Calculated properties

## InAl3P3Bi in P3m1, P = 3 GPa
LDA results
theoretical bandgap energy: 0.00 eV

## chalcopyrite AgFeSe2 in I-42d
PBEsol results
theoretical bandgap energy: 0.00 eV
measured: band gap 0.23 eV (chalcopyrite)

## PbLaAuSeTe2 in Cmcm
CAM-B3LYP results
theoretical bandgap energy: 3.89 eV

## Pb2HfO4 in P4_2/mbc
N12 results
theoretical bandgap energy: 2.44 eV

## SrBiAsO6 in P312, -2.4% (0001) biaxial strain
DSH results
theoretical bandgap energy: 5.44 eV

## Hg2AsI2 in P-1, in the unit cell of Hg2SbI2
DD-PBE0 results
theoretical bandgap energy: 2.54 eV

## TiMo2Al9 in Fmmm
HSEsol results
theoretical bandgap energy: 0.00 eV

## ScZrP in P4/nmm
HSEsol+SOC results
theoretical bandgap energy: 0.00 eV

## MgHfSiO5 in Cc, in the unit cell of MgTiSiO5
HSE06 results
theoretical bandgap energy: 6.41 eV

## PbLa2TiO6 in P21/c
DD-RSH-CAM+SOC results
theoretical bandgap energy: 3.47 eV

## TaNbSi3C5 in P3m1, P = 1.5 GPa
HSE06 results
theoretical bandgap energy: 0.00 eV

## orthorhombic copper metagermanate, +1% (001) biaxial strain
HSE06+D3(BJ) results
remark: not the ground state
theoretical bandgap energy: 3.38 eV
measured: unstrained CuGeO3 (Pmma): optical gap 3.5 eV (roughly, at an unstated temperature, from the absorption edge)

## Al2NP in P3m1, -0.8% biaxial strain in the (11-20) plane
HSEsol results
theoretical bandgap energy: 0.26 eV

## ZrSiC2 in P3m1, +2.4% biaxial strain parallel to (0001), zero out-of-plane strain
QSGW results
theoretical bandgap energy: 1.56 eV

## In5AlP6 in Pmm2, on the lattice of In5AlAs6
r2SCAN0 results
theoretical bandgap energy: 1.87 eV

## RbScZnCl6 in P312
r2SCAN results
theoretical bandgap energy: 4.19 eV